crystal; symmetry; system; functional; remark; result; measured
Mg2SnCdSe4; C2/m, no. 12; +1.5% biaxial strain parallel to (010); GW (G0W0 from PBEsol); -; calculated electronic band gap 0.7 eV; -
MnPtCu2; P4/mmm, no. 123; 10 GPa; HISS; -; "near-Fermi-level density of states (DOS, window half-width ≈ 0.2 eV) 0.143 states/eV per atom; spin polarization near the Fermi level -5.59 %; maximum local spin moment 4.368 Bohr magnetons"; -
MoCu3; P6_3/mmc, no. 194; -; r2SCAN meta-GGA; -; atomic volume 13 Å^3/atom; -
CrTiBr5; Immm, no. 71; -; TM; doubtful: it includes the strain energy of another functional's geometry; formation energy per atom -0.9 eV/atom; -
H6InGaN2F6; Cm, no. 8; +1% biaxial strain parallel to (001); r2SCAN meta-GGA; -; "largest H–ligand distance in the first coordination shell 1.028 angstrom; out-of-plane strain normal to (001) -0.835 %"; -
GeSe2; P63/mmc; -; optB88-vdW; doubtful: it includes the strain energy of another functional's geometry; formation energy per atom 0.1 eV/atom; GeSe2 (phase not stated): formation enthalpy -93.2 kJ/mol, or -0.322 eV/atom (single crystal, 298.15 K, mean of two discrepant calorimetric methods, uncertainty 12 kJ/mol, fluorine combustion)
β-WB; Cmcm, no. 63; under uniaxial strain of +1.6% in the [010] direction; r2SCAN meta-GGA; -; "near-Fermi-level density of states (DOS, window half-width ≈ 0.2 eV) 0.391 states/eV per atom; mean carrier speed at the Fermi energy 6.801 10⁵ m/s; strain energy per atom 3.064 meV/atom; tension-positive uniaxial stress 5.450 GPa"; -
chalcopyrite CdGeAs2; -; -; HSE06 hybrid DFT; -; calculated electronic band gap 0.5 eV; band gap 0.52 eV (298 K)
Sc3FeGa3Ge2; P-62m, no. 189; -1% biaxial strain parallel to (10-10); SevenNet-l3i5 (machine-learned potential); -; "strain energy per atom 1.449 meV/atom; direction-averaged in-plane stress σ_ip (positive for tension) -1.370 GPa"; -
TaNbO4; Pmn2_1, no. 31; -; DFT-LDA; doubtful: it includes the strain energy of another functional's geometry; formation energy per atom -2.9 eV/atom; -
Ti3NbN; Pm-3m, no. 221; -; r2SCAN meta-GGA; -; "near-Fermi-level density of states (DOS, window half-width ≈ 0.2 eV) 0.540 states/eV per atom; G_H 86.74 GPa; Young's modulus (Voigt–Reuss–Hill average) 224.3 GPa; elastic stiffness constant C11 263.6 GPa; elastic stiffness constant C12 139.2 GPa; elastic stiffness constant C44 108.4 GPa"; -
Ba6SiGeO2; I-42m, no. 121; +3% uniaxial deformation along [110], cell otherwise fixed; r2SCAN meta-GGA; -; "mean nearest-neighbour distance 2.875 angstrom; shortest Ge–neighbor distance in the first coordination shell 3.442 angstrom; largest Ge–ligand distance in the first coordination shell 3.838 angstrom"; -
Bi2VAsO8; I-4, no. 82; -; SCAN; -; "directional harmonic mean hole mass ⟨1/m_h*⟩⁻¹ 1.136 m_e; median optical transition energy 6.343 eV"; -
Sr2MgTe3; P-3m1, no. 164; -; DFT-LDA; -; effective mass of electrons 0.35 m_e; -
Ni9GeSb2; P4/mmm, no. 123; -3% uniaxial deformation along [001], cell otherwise fixed; HSE06 hybrid DFT; -; calculated electronic band gap 0.0 eV; -
Au6Si2O7; P2/c, no. 13; -; r²SCAN+D4; -; near-Fermi-level density of states (DOS, window half-width ≈ 0.4 eV) 0.179 states/eV per atom; -
LaAuGa6; P4/mmm; -3% biaxial strain in the (001) plane; r2SCAN meta-GGA; -; out-of-plane strain normal to (001) 3.166 %; -
NiRu; Pm-3m, no. 221; -; revTPSS; -; formation energy per atom 0.3 eV/atom; -
Rn; Fm-3m, no. 225; initial structure: fcc; DFT-LDA; -; compression modulus 7 GPa; -
BaAl2Ti2O8; P-3, no. 147; -; evGW0@PBEsol; -; calculated electronic band gap 7.0 eV; -
CuNi3Sn3; Cm, no. 8; lattice fixed to that of AuNi3Sn3; HSE06 hybrid DFT; -; calculated electronic band gap 0.0 eV; -
La2Li3AlSn4; P-4m2, no. 115; -; DFT (PBEsol); -; "density ρ 5.897 g/cc; mean nearest-neighbour distance 2.786 angstrom; a-axis lattice constant 4.459 angstrom; length of lattice vector c 11.34 angstrom; average distance from the Li site to its first coordination shell 2.686 angstrom"; -
SrRuO3; Imma; -; r2SCAN meta-GGA; -; atomic volume 12 Å^3/atom; SrRuO3 (Pnma): volume 12.08 Å³/atom (diffraction)
Zn5SeTe4; I-4, no. 82; lattice fixed to that of Zn5STe4; HSE06 hybrid DFT; -; calculated electronic band gap 2.3 eV; -